RbI2Br (Cm)
functional: DFT-HSE06
computed smallest valence-to-conduction band separation at the same k-point: 2.87 eV
computed band gap including spin-orbit coupling: 2.18 eV
computed direct gap Eg,dir with spin-orbit coupling included: 2.63 eV

SnV2O7 (Pa-3)
functional: DFT-HSE06
computed smallest valence-to-conduction band separation at the same k-point: 4.28 eV
computed band gap including spin-orbit coupling: 4.27 eV
computed direct gap Eg,dir with spin-orbit coupling included: 4.27 eV

ZnNpO4 (Cmmm)
functional: DFT-HSE06
computed smallest valence-to-conduction band separation at the same k-point: 3.26 eV

SrZrF6 (Fm-3m)
functional: DFT-r2SCAN
computed smallest valence-to-conduction band separation at the same k-point: 7.80 eV

Hg2CdSeS2 (Cmc21)
functional: DFT-HSE06
computed smallest valence-to-conduction band separation at the same k-point: 0.83 eV
computed band gap including spin-orbit coupling: 0.79 eV
computed direct gap Eg,dir with spin-orbit coupling included: 0.79 eV

Ta12MoO33 (C2)
functional: DFT-r2SCAN
computed smallest valence-to-conduction band separation at the same k-point: 3.15 eV
computed band gap including spin-orbit coupling: 2.77 eV

Na2BaThF8 (C2)
functional: DFT-HSE06
computed smallest valence-to-conduction band separation at the same k-point: 9.01 eV
computed band gap including spin-orbit coupling: 8.75 eV
computed direct gap Eg,dir with spin-orbit coupling included: 8.83 eV

monoclinic As2Te3
functional: DFT-HSE06
computed smallest valence-to-conduction band separation at the same k-point: 0.88 eV
computed band gap including spin-orbit coupling: 0.58 eV
computed direct gap Eg,dir with spin-orbit coupling included: 0.66 eV
observed: band gap = 0.43 eV, band gap = 1.0 eV (298 K)

LaEuCuS3 (Pnma)
functional: DFT-HSE06
computed smallest valence-to-conduction band separation at the same k-point: 1.16 eV

OsC3O3I2 (C2/m)
functional: DFT-HSE06
computed smallest valence-to-conduction band separation at the same k-point: 3.01 eV
computed band gap including spin-orbit coupling: 2.68 eV
computed direct gap Eg,dir with spin-orbit coupling included: 2.78 eV

Pb2ZrTiO6 (P4mm)
functional: GW (G₀W₀@r2SCAN)
computed smallest valence-to-conduction band separation at the same k-point: 4.16 eV
quasiparticle weight at the valence band maximum: 0.77
Z(CBM): 0.83
computed band gap including spin-orbit coupling: 3.60 eV
computed direct gap Eg,dir with spin-orbit coupling included: 3.86 eV

CaAg2HgCl6 (R3)
functional: DFT-HSE06
computed smallest valence-to-conduction band separation at the same k-point: 2.89 eV
computed band gap including spin-orbit coupling: 2.84 eV
computed direct gap Eg,dir with spin-orbit coupling included: 2.84 eV